DFT results

| Compound | Symmetry | Case | Method | Remark | Result | experimental value |
|---|---|---|---|---|---|---|
| AlSbSe4 | P2/m | - | LDA | - | average DOS within approximately ±0.2 eV of the Fermi level 0.454 states/eV per atom | - |
| inverse Heusler CoFe2Si | F-43m | ε_biax = +2% in the (001) plane | r2SCAN | - | average in-plane stress (σxx + σyy)/2 (tensile > 0) 4.994 GPa | - |
| CdTe8Zn7 | R3m | - | MACE-MPA-0 (machine-learned potential) | - | formation energy -0.49 eV atom⁻¹ | - |
| CoS | I4/m | - | LDA | - | average DOS within approximately ±0.2 eV of the Fermi level 0.747 states/eV per atom | - |
| Al2In | I4/mmm | - | r2SCAN | - | average DOS within approximately ±0.2 eV of the Fermi level 0.398 states/eV per atom; Fermi velocity averaged over the Fermi surface 12.73 10⁵ m/s | - |
| Be2BiP3Si2 | C2 | - | sX-LDA | - | volume 18.3 Å3/atom | - |
| STiZr3 | Pm-3m | - | MACE-MPA-0 (machine-learned potential) | - | lowest zone-centre optic mode frequency (negative when imaginary) -68.15 cm-1 | - |
| AlCa5In4 | P4/mmm | in the Ca5Mg4Al lattice | r2SCAN | - | elastic modulus C33 38.03 GPa; elastic modulus C44 31.77 GPa; Poisson's ratio (Voigt–Reuss–Hill average) 0.215; longitudinal sound velocity vl (polycrystalline) 3.714 km/s; polycrystalline shear wave velocity 2.238 km/s; Debye temperature from elastic constants 236.9 K | - |
| C17H15NO4 | P1 | ε_biax = +1% in the (001) plane | r2SCAN+D3(BJ) | - | CBM effective mass 4.24 mₑ | - |
| C28H32ZnO9 | C2 | - | rVV10 | doubtful: the cell isn't fully relaxed | volume 8.9 Å3/atom | - |
| UNi2P2 | I4/mmm | +1.5% uniaxial strain along [110] | PBEsol+SOC | - | average DOS within approximately ±0.2 eV of the Fermi level 1.339 states/eV per atom; largest local magnetic moment (spin contribution) 1.228 Bohr magnetons; largest magnitude of the atomic orbital moment μL 1.471 Bohr magnetons | - |
| KTlO | C2/m | +0.8% uniaxial strain along [100] | r2SCAN | - | volume 23.6 Å3/atom | unstrained KTlO (C2/m): volume = 23.41 Å³/atom (diffraction) |
| MnPdPtSn | F-43m | at 4 GPa | LDA | - | average DOS within approximately ±0.2 eV of the Fermi level 0.532 states/eV per atom; Fermi velocity averaged over the Fermi surface 5.562 10⁵ m/s; spin polarization ratio near the Fermi energy -26.69 %; largest local magnetic moment (spin contribution) 3.640 Bohr magnetons | - |
| Mo4Co3Cu3 | P3m1 | - | MACE-MPA-0 (machine-learned potential) | - | formation energy 0.30 eV atom⁻¹ | - |
| hexagonal Li3Sb | P63/mmc | +3.6% biaxial strain in the (0001) plane | PBE0@PBE | - | calculated bandgap 1.70 eV | unstrained Li3Sb (α, Na3As type, P63/mmc): band gap = 1.0 eV (thermal gap, approximate) |
| cubic niobium carbide | - | ε_biax = +0.8% in the (110) plane | SCAN | - | calculated bandgap 0.00 eV | unstrained NbC (NaCl type, Fm-3m): band gap = 0 eV (a metal, no gap) |